MoSeTe in Pm by PBEsol => calculated bandgap energy 0.63 eV
MgNiTi2O6 in R3, at 2.5 GPa by PBEsol => volumetric strain -1.294 %
CaNiSi₂O₆ clinopyroxene, -2% [001] uniaxial strain by PBE => mean atomic volume 11.2 Å³/atom [measured: unstrained CaNiSi2O6 (C2/c): volume = 10.89 Å³/atom (diffraction)]
Sn4SeTe7 in P3m1, on the lattice of W4SeTe7 by r2SCAN => calculated bandgap energy 0.00 eV
alpha-Ta5Si3 in I4/mcm, started as Fmmm by PBEsol => lattice parameter a 6.502 Å, cell parameter along the c axis 11.82 Å, crystal density 13.15 g/cm³, mean nearest-neighbour (NN) spacing 2.550 Å, d_min(Ta–any atom) 2.549 Å [measured: a = 9.86, c = 5.05 Å (tetragonal), density = 13.06 g/cm³ (given as specific gravity)]
sodium zinc antimonide in P4/nmm by PBE => mean density of states in a window of roughly ±0.2 eV centred on E_F 0.099 states/eV per atom
silicon in Ia-3 by r2SCAN => energy relative to the diamond cubic phase 186.5 meV per atom
NaLiNb2O6 in R3, -1.6% biaxial strain in the (0001) plane by PET-OMAD-S+D3(BJ) (machine-learned potential) => mean atomic volume 11.3 Å³/atom